* Mo9NiSi6 in I-42m: r²SCAN bulk modulus 251 GPa
* GdRhIn2 in Cmcm: r2SCAN, with independent particles imaginary part of the film's refractive index at 248 nm 2.21, refractive index n of the film at 248 nm 1.78
* Co₄Fe₅Ge in R3̄m: r²SCAN photon-energy span of the hyperbolic band 0.00 eV, C* 1, color coordinate L* 79, a* 0.00, b* 1, minimum plasma energy over polarizations 4.68 eV
* TlRhHo₄ in F4̄3m, (100) surface plane: r²SCAN surface energy γ 1.27 J m-2
* Ca3Pd7Si4 in C2/m: r²SCAN computed band gap E_g 0.00 eV
* Ti₄LiN₅ in I4/m, spin-orbit: if heavy: r²SCAN phonon-limited resistivity at 300 K along the most conductive direction (r2SCAN, with any spin-orbit correction) 22.62 μΩ·cm, r2SCAN electrical resistivity anisotropy ratio (max/min, including any SOC correction) 1.55, phonon-limited resistivity at 77 K from the Ziman formula (r2SCAN, including any spin-orbit correction) 1.80 μΩ·cm, phonon-limited TCR at 300 K (r2SCAN, including any SOC correction) 0.469 % per K, electron transport relaxation time τ_tr at 300 K (Drude model, r2SCAN, incl. any SOC correction) 7.5 fs, r²SCAN intraband plasma frequency with spin-orbit coupling correction, if any 4.68 eV
* In₃Pt₄Sr₂ in Cmce, (021) surface plane: r²SCAN surface energy γ 0.92 J m-2
* ScO₂ in C2/m: DD-RSH-CAM computed band gap E_g 6.72 eV
* InCoSc₂ in P4/mmm: r²SCAN (remark: the magnetic order is undecided) largest atomic magnetic moment 1.58 μ_B, μ_0M_s 0.15 T, absolute value of the spin polarization at E_F 9 %, energy of the lowest non-ferromagnetic order relative to the ferromagnetic state 3 meV per magnetic atom
* Suzuki-type Li6MgBr8 in Fm-3m, (100) surface: r²SCAN surface energy γ 0.17 J m-2
* β-NaFeO2-type SnMgN₂, temperature: 300, grain: 20, mass of: Mg, mass: 65.4: Boltzmann equation in the hybrid HSE06, with Mg's mass set to 65.4 average κ_L at 300 K (HSE06 BTE, one element's mass modified) 51.00 W/(m K), κ_L along the highest-κ_L direction with one element's mass modified (BTE, HSE06, 300 K) 56.05 W/(m K), HSE06 Boltzmann-transport lattice thermal conductivity κ_l along the poorest-conducting direction at 300 K after mass substitution on one element 46.17 W/(m K), κ_L,max/κ_L,min at 300 K (HSE06 phonon BTE, mass of one element altered) 1.21, isotopically pure κ_lat at 300 K (orientational average, phonon BTE, HSE06, mass substitution on one element) 61.76 W/(m K), HSE06-BTE average phonon linewidth normalized by frequency at 300 K with mass substitution on one element 0.41 %
* Ru₂Sr₇NaO₁₂ in R32: r²SCAN bulk modulus 105 GPa
* galena (PbS) in Fm3̄m: HSE06, on the structure from r2SCAN+rVV10, of the electrons alone, at long wavelengths HSE06 birefringence 0.000, index of refraction calculated with HSE06 3.654; vs measured: refractive index = 3.91 (average index)
* BaTe3 in P-421m: DD-RSH-CAM with spin-orbit coupling computed band gap E_g 1.42 eV
* TiHfO₄ in P2₁2₁2: Boltzmann equation in r2SCAN Wigner coherence term as a fraction of the total lattice thermal conductivity at 300 K (r2SCAN, Boltzmann transport) 11.11 %, ratio of κ_L in the most conductive direction to that in the least conductive at 300 K (Boltzmann transport, r²SCAN) 1.86, lattice thermal conductivity along the least conductive direction at 300 K (r2SCAN) 3.39 W/(m K), average phonon linewidth-to-frequency ratio at 300 K from the Boltzmann transport equation with r2SCAN 3.35 %, directionally averaged lattice thermal conductivity κ_L at 300 K from the r2SCAN phonon BTE 4.89 W/(m K)
* TlDy3Te2 in C2/m: r²SCAN (remark: 4f moments left out) magnetization M 0.00 μ_B/atom
* Sr₈Sb₄OF₂ in I4/mmm: r2SCAN+rVV10 average volume per atom 28.8 Å³ per atom
* chalcopyrite InLiTe₂, temperature: 300, mass of: Li, mass: 107.9: Boltzmann equation in the hybrid HSE06, with Li's mass set to 107.9 κ_C/(κ_P + κ_C) at T = 300 K (phonon BTE, HSE06, mass substitution on one element) 2.47 %, four-phonon scattering fraction for heat-carrying phonons at 300 K (BTE, HSE06, one element's mass changed) 17.4 %, phonon mean free path at 50% cumulative lattice thermal conductivity at 300 K (BTE, HSE06, one element's mass changed) 91.6 nm, κ_L along a at 300 K (HSE06 BTE, one element's mass changed) 2.60 W/(m K), lattice thermal conductivity along the b axis at 300 K from the Boltzmann transport equation in HSE06 with the atomic mass of one element changed 2.60 W/(m K), κ_ph parallel to c at 300 K from the Peierls–Boltzmann equation at the HSE06 level, with one element assigned a different mass 3.37 W/(m K)
* GaInCu₂Te₄ in I4̄2m: HSE computed band gap E_g 0.80 eV; vs measured: GaInCu2Te4 (alloy, I-42d): band gap = 1.27 eV (film, optical absorption)
* K2Fe4O7 in P-31m, gap: HSE06, wavelength: 248, thickness: 500: r2SCAN+U with independent particles and HSE06's gap polarization anisotropy of the absorption onset 0.05 eV, α(248 nm) 42.57 per μm, theoretical maximum solar cell efficiency for a film 500 nm thick 0.3 %, ion-clamped dielectric constant within the independent-particle approximation (IPA) 4.29, reciprocal dispersive power 15.9
* LaLi₃As₂ in P3̄m1: r2SCAN+rVV10 mass per unit volume 4.49 g/cm³, decomposition energy (negative if stable) -22 meV atom⁻¹, cohesive energy per atom 3.71 eV atom⁻¹
* Cd₂Ge₂Sb₃P in C2: r2SCAN+rVV10 max. principal κ_L (300 K, BTE, r2SCAN) 4.41 W/(m K)
* GaSiO3 in I41/a: HSE computed minimum direct energy gap 4.44 eV, computed band-gap energy (incl. SOC) 4.42 eV
* ZrY₃O in P4/mmm, gap: HSE06: Meep, on r2SCAN mask-induced best-focus difference between two pitches 8.6 nm, photomask dense-line image contrast 95.6 %